Simulation summary

| Formula | Space group | Case | Functional | Remark | Cell volume per atom [A^3/atom] | experiment |
|---|---|---|---|---|---|---|
| orthorhombic Sn₄SSe₂Te | Cmmm, No. 65 | - | HSE06 hybrid DFT | - | 27.6 | - |
| tetragonal MoRu₂RhAl₂ | P4mm, No. 99 | - | SOGGA | - | 13.4 | - |
| rhombohedral PbSn₄S₅ | R-3m, No. 166 | - | DFT (PBEsol) | - | 24.1 | - |
| In2AlGaNSb3 | Pmm2 | - | HSE06 hybrid DFT | - | 26.3 | - |
| rhombohedral Zn₅S₃SeTe | R3m, No. 160 | biaxial ε∥ = +1.5%, (10-10) plane | HSE12s | - | 22.7 | - |
| hexagonal YHfB₄ | P6/mmm, No. 191 | - | DFT-LDA | - | 10.5 | - |
| monoclinic SnPt₂S₂Te₂Se₂ | Cm, No. 8 | - | HSE06+D3(BJ) | doubtful: it relaxed to a cell whose proportions differ from the given one's by over 8% | 21.5 | - |
| cubic columbium (Nb) | Im-3m, No. 229 | biaxial ε∥ = -2%, (001) plane | vdW-DF-cx | - | 17.3 | unstrained Nb (Im-3m): volume = 18.07 Å³/atom (diffraction) |
| trigonal Sn₂SSeTe₂ | P3m1, No. 156 | biaxial ε∥ = -1%, (0001) plane | r2SCAN+D3(BJ) | - | 27.8 | - |
| trigonal In₄P₂AsSb | P3m1, No. 156 | biaxial ε∥ = -1%, (0001) plane | DFT (PBEsol) | - | 27.8 | - |
| hexagonal PtTe | P6₃/mmc, No. 194 | - | HSE06 hybrid DFT | - | 21.6 | volume = 19.93 Å³/atom (diffraction) |
| cubic Ba₃GeO₅ | P-43m, No. 215 | - | BLYP | - | 20.4 | - |
| trigonal Ti₃C₂N | P-3m1, No. 164 | - | r2SCAN meta-GGA | - | 9.9 | - |
| cubic Nb₂CrMn | Fm-3m, No. 225 | - | HSE06 hybrid DFT | - | 14.3 | - |
| trigonal Nb₂CuCS₂ | P3m1, No. 156 | - | PET-OMat-S (machine-learned potential) | - | 14.9 | - |
| Sn3CdSSe3 | R3m | - | PET-OMat-S (machine-learned potential) | - | 26.3 | - |
| tetragonal lead diselenide (PbSe₂) | I4/mcm, No. 140 | - | DFT (PBEsol) | - | 26.1 | - |
| BaPtZnAl2 | I4mm | - | HSE06 hybrid DFT | - | 22.1 | - |
| tetragonal SrBa₃S₄ | P4/mmm, No. 123 | - | r2SCAN meta-GGA | - | 31.9 | - |
| tetragonal AgGaI₄ | I-4, No. 82 | - | DFT (PBEsol) | - | 38.4 | - |
| Rb4ClBr3 | Pm-3m | - | PBEsol+D3(BJ) | - | 37.0 | - |
| B2 ruthenium monoaluminide | Pm-3m, No. 221 | - | DFT (PBEsol) | - | 13.2 | volume = 13.39 Å³/atom (diffraction) |
| cubic LaSc₃S₄ | Pm-3m, No. 221 | biaxial ε∥ = -0.75%, (001) plane | DFT (PBEsol) | - | 19.1 | - |
| tetragonal Ti₃In | I4/mmm, No. 139 | +1% uniaxial deformation along [001] | MACE-MPA-0 (machine-learned potential) | - | 18.1 | - |
| Ca2BiSbO6 | C2/m | - | HSE06 hybrid DFT | - | 13.9 | - |
| rhombohedral LiCaRuGa₃ | R3m, No. 160 | biaxial ε∥ = +1.5%, (0001) plane | HISS+SOC | - | 17.8 | - |
| ScTaAg8 | P4/m | - | r2SCAN meta-GGA | - | 17.4 | - |
| tetragonal LiPbAs | P4/nmm, No. 129 | - | DFT (PBEsol) | - | 21.4 | - |
| orthorhombic Rb₂PtP₂ | Cmcm, No. 63 | - | PET-OMAD-S (machine-learned potential) | - | 28.2 | - |
| rhombohedral Ag₂InSnSb₂ | R3m, No. 160 | -1.5% uniaxial deformation along [0001] | r2SCAN meta-GGA | - | 25.6 | - |
| hexagonal Mg₂SrBr₆ | P-62m, No. 189 | - | DFT (PBEsol) | - | 25.9 | - |
| TiTa2Ge2Si4 | C222 | - | DFT (PBEsol) | - | 14.6 | - |